DFT results

SnGeSTe in R3m (-2.4% biaxial strain in the (0001) plane) was studied in CHGNet 0.3.0 (machine-learned potential) (remark: without LO-TO splitting), where its highest phonon wavenumber at q = 0 (without LO–TO splitting) equals 161 cm^-1.

Within GW (G0W0 from PBE), LiNbO2 in P63/mmc, hexagonal is found to have a calculated Eg of 2.45 eV.

Within PBEsol, Ba2SrTi3O9 in P4mm, tetragonal (biaxially strained by +2.4% in the (001) plane) is found to have a cell volume per atom of 12.7 Å³/atom.

TiSiN2O in Cc, monoclinic (+1% [001] uniaxial strain, lateral dimensions fixed) was studied in PBEsol, where its E_strain equals 0.769 meV atom⁻¹ and its uniaxial stress (tension positive) equals 1.810 GPa.

CsAlO2 in Fd-3m, cubic (biaxially strained by -1% in the (001) plane) was studied in PET-OMat-S (machine-learned potential), where its E_strain equals 1.086 meV atom⁻¹ and its average in-plane stress (σxx + σyy)/2 (tensile > 0) equals -1.020 GPa.

Within PET-MAD-S 1.6 (machine-learned potential), Ag2AlInTe4 in I-4 (-0.8% biaxial strain in the (001) plane) is found to have a cell volume per atom of 32.2 Å³/atom.

Within LDA, HfV4N5 in Immm, orthorhombic (at the lattice parameters of HfTi4N5) is found to have a N(E) within ~0.2 eV of EF of 0.745 states/eV per atom.

Within MACE-MPA-0 (machine-learned potential), Hf4CN3 in I4/mmm, tetragonal is found to have a cell volume per atom of 11.8 Å³/atom.

Co6TiSiGe5 in P6mm, hexagonal (+1.5% [0001] uniaxial strain, lateral dimensions fixed) was studied in MACE-MPA-0 (machine-learned potential), where its E_strain equals 3.388 meV atom⁻¹ and its uniaxial stress (tension positive) equals 5.453 GPa.

Ag2PdGe in P3m1 (at 5 GPa) was studied in PW91 (remark: doubtful: the k-mesh, or the interpolation on it, may be too coarse), where its N(E) within ~0.2 eV of EF equals 0.348 states/eV per atom and its Fermi velocity averaged over the Fermi surface equals 6.934 10⁵ m/s.

Within SevenNet-0 (machine-learned potential), Ag2Li2Ta3NbO12 in R3 is found to have an elastic modulus C44 of 35.19 GPa, a Poisson's ratio (Hill) of 0.312, a longitudinal sound speed in the polycrystalline material of 4.720 km s⁻¹, a S-wave velocity of the polycrystalline material of 2.465 km s⁻¹ and a Debye temperature (elastic) of 358.8 K.

Heusler LiAg2In in Fm-3m, cubic (ε_[111] = +1%, uniaxial) was studied in LDA, where its N(E) within ~0.2 eV of EF equals 0.281 states/eV per atom and its Fermi velocity averaged over the Fermi surface equals 12.32 10⁵ m/s.

MgZn2S3 in Pmn21, orthorhombic was studied in LDA, where its enthalpy of formation equals -1.09 eV/atom.

TiPtPd2Si4 in Pm, monoclinic (ε_[010] = -1%, uniaxial) was studied in PBEsol, where its length of lattice vector a equals 5.559 Å, its b lattice parameter equals 3.430 Å, its c lattice constant equals 6.239 Å, its crystallographic density Dx equals 7.931 g cm⁻³, its mean NN distance equals 2.458 Å and its minimum first-shell distance around Si equals 2.420 Å.

Within PET-OMAD-S (machine-learned potential), Hf2TiNbN4 in R3m, rhombohedral (biaxially strained by +2% in the (0001) plane) is found to have a cell volume per atom of 10.8 Å³/atom.

Cr3Ir in Pm-3n (+0.8% uniaxial strain along [110]) was studied in PBEsol, where its N(E) within ~0.2 eV of EF equals 1.486 states/eV per atom, its E_strain equals 0.667 meV atom⁻¹ and its uniaxial stress (tension positive) equals 2.234 GPa.

Within r2SCAN+rVV10, SnGeO2 in P4/nmm, tetragonal is found to have a calculated minimum direct band gap of 2.231 eV.

Within PBE+U, Pb2CoV2O8 in P21/m is found to have an enthalpy of formation of -1.97 eV/atom.

GeSi2O6 in C2/c, monoclinic was studied in PBE, where its cell volume per atom equals 11.3 Å³/atom.

Within PBEsol, R8 Ge (biaxially strained by -1.5% in the (11-20) plane) is found to have a cell volume per atom of 20.2 Å³/atom. When unstrained Ge (Fd-3m) is measured, the volume is 22.63 Å³/atom (298 K, diffraction).

Zn4HfGeSi2N8 in P1 was studied in HSE06@PBE, where its calculated Eg equals 3.72 eV.

Within r2SCAN, CsCl-type NiGa is found to have a N(E) within ~0.2 eV of EF of 0.410 states/eV per atom and a Fermi velocity averaged over the Fermi surface of 7.598 10⁵ m/s.

Ti2S in P-3m1, trigonal was studied in LDA, where its cell volume per atom equals 15.3 Å³/atom. When Ti2S (Pnnm) is measured, the volume is 14.72 Å³/atom (diffraction).

WMo2ReS8 in P3m1, trigonal (biaxially strained by +1.5% in the (0001) plane) was studied in PBE+D3(BJ), where its magnetization M equals 0.04 Bohr magnetons per atom.

CsMgBr3 in P63/mmc, hexagonal (at the lattice parameters of CsCdBr3) was studied in HSE06@PBE, where its calculated Eg equals 5.27 eV.

Within HSE06@PBE, WMoO6 in P21, monoclinic is found to have a calculated minimum direct band gap of 2.896 eV.

In4Te2SeS in P3m1 was studied in PBE+D3(BJ), where its compression modulus equals 28 GPa.

Within PET-OMat-S (machine-learned potential), beta-Fe2PO5 in I41/amd (-0.5% uniaxial strain along [110]) is found to have a cell volume per atom of 11.5 Å³/atom. When unstrained Fe2PO5 (I41/amd) is measured, the volume is 11.08 Å³/atom (293 K, diffraction).

Sn3Si5 in Cmm2 was studied in PBEsol, where its enthalpy of formation equals 0.14 eV/atom.

NiCu4 in C2/m, monoclinic was studied in PET-OMAD-S (machine-learned potential), where its cell volume per atom equals 11.1 Å³/atom.

Within HSEsol, a 2D sheet of In2Sb4Te9 is found to have a calculated Eg of 0.38 eV.

Within PBE, LuZrPtAu3 in Cm, monoclinic (under an applied pressure of 8 GPa) is found to have a longest center-to-vertex distance in the Pt coordination polyhedron of 3.001 Å and a ΔV/V0 of -5.174 %.